First-principles data

Task: estimate the PBEsol result for rock-salt AlAs (Fm3̄m).
Answer: crystal density 4.691 g/cm^3, average nearest-neighbor distance 2.623 Å, a 5.245 Å and ⟨dNN⟩ (Al site, 6-fold coordination) 2.623 Å
When AlAs (zincblende, F-43m) is measured, the density is 3.76 g/cm³ (calculated from lattice parameter).

Q: What does LDA give for 2H-CuScO₂ (P6₃/mmc)?
A: The crystal density is 4.768 g/cm^3, the average nearest-neighbor distance is 1.870 Å, the a is 3.174 Å, the unit cell dimension c is 11.22 Å and the ⟨dNN⟩ (Sc site, 6-fold coordination) is 2.091 Å.
In experiments on it, a = 3.216, c = 11.408 Å (50 K, diffraction).

Q: What does rev-vdW-DF2 give for ordered Sn₀.₅Ge₀.₅Se (Cmc2₁)?
A: The crystal density is 5.644 g/cm^3, the average nearest-neighbor distance is 2.703 Å, the a is 5.861 Å, the lattice parameter b is 5.898 Å, the unit cell dimension c is 11.89 Å and the mean first-shell distance at the Se site is 2.725 Å.

Q: What does rev-vdW-DF2 give for InB₃N₂P₂ (P6̄m2)?
A: The crystal density is 3.260 g/cm^3, the average nearest-neighbor distance is 1.860 Å, the a is 3.222 Å and the ⟨dNN⟩ (In site, 3-fold coordination) is 1.860 Å.

Task: estimate the LDA result for MoZrN2 (P-6m2).
Answer: crystal density 8.506 g/cm^3, average nearest-neighbor distance 2.165 Å, a 2.961 Å, unit cell dimension c 5.532 Å and ⟨dNN⟩ (Mo site, 6-fold coordination) 2.128 Å

Q: What does PBEsol give for CdHg₂S₃ (C2)?
A: The crystal density is 7.311 g/cm^3, the a is 6.949 Å, the unit cell dimension c is 9.487 Å and the mean first-shell distance at the S site is 2.612 Å.

Task: estimate the PBE result for Mg4SSe2Te (P3m1).
Answer: crystal density 3.120 g/cm^3, average nearest-neighbor distance 2.575 Å, a 4.290 Å, unit cell dimension c 13.85 Å and ⟨dNN⟩ (Mg site, 4-fold coordination) 2.622 Å

Q: What does PBE give for Mg3ZnO4 (Pm-3m) (-0.5% uniaxial strain along [110])?
A: The crystal density is 4.319 g/cm^3, the average nearest-neighbor distance is 2.131 Å, the shortest Zn–neighbor distance in the first coordination shell is 2.131 Å, the longest Zn–neighbour distance in the first coordination sphere is 2.140 Å and the mean strain normal to the load axis is 0.108 %.

Q: What does PBE give for Hf₂TaNiSi₄ (Pm)?
A: The crystal density is 9.419 g/cm^3, the average nearest-neighbor distance is 2.472 Å, the a is 5.106 Å, the lattice parameter b is 3.766 Å, the unit cell dimension c is 6.596 Å and the angle β between the conventional lattice vectors a and c is 99.78 degrees.

Task: estimate the PBEsol result for FePt (Pm3̄m).
Answer: crystal density 15.20 g/cm^3, average nearest-neighbor distance 2.611 Å, a 3.015 Å and ⟨dNN⟩ (Pt site, 8-fold coordination) 2.611 Å
Experiment gives FePt (tetraferroplatinum, tetragonal, P4/mmm) a density of 15.16 g/cm³.

Task: estimate the r2SCAN result for Sn₂SiGeO₈ (Immm).
Answer: crystal density 6.266 g/cm^3 and average nearest-neighbor distance 1.859 Å

Q: What does PBE give for GaScSi2O7 (C2)?
A: The crystal density is 3.820 g/cm^3, the average nearest-neighbor distance is 1.713 Å, the a is 6.409 Å, the lattice parameter b is 8.384 Å, the unit cell dimension c is 4.687 Å and the angle β between the conventional lattice vectors a and c is 102.5 degrees.

Q: What does r2SCAN give for ThPd₂H₂ (P6/mmm)?
A: The crystal density is 10.93 g/cm^3, the average nearest-neighbor distance is 1.991 Å, the a is 4.644 Å, the unit cell dimension c is 3.636 Å and the ⟨dNN⟩ (Pd site, 2-fold coordination) is 1.818 Å.

Task: estimate the PBEsol result for MgCdGaAl3O8 (R3m).
Answer: crystal density 4.784 g/cm^3, average nearest-neighbor distance 1.949 Å, a 5.854 Å, unit cell dimension c 14.57 Å and ⟨dNN⟩ (Cd site, 4-fold coordination) 2.084 Å

Q: What does r2SCAN give for 6H-GeC (P63mc) (started as P63mc)?
A: The crystal density is 5.902 g/cm^3, the average nearest-neighbor distance is 1.976 Å, the a is 3.226 Å, the unit cell dimension c is 15.85 Å and the shortest distance between germanium and a neighbouring atom is 1.976 Å.

Task: estimate the PBEsol result for MgSnO₂ (P4/mmm).
Answer: crystal density 5.435 g/cm^3, average nearest-neighbor distance 2.241 Å, a 4.250 Å, unit cell dimension c 2.960 Å and ⟨dNN⟩ (Sn site, 4-fold coordination) 2.125 Å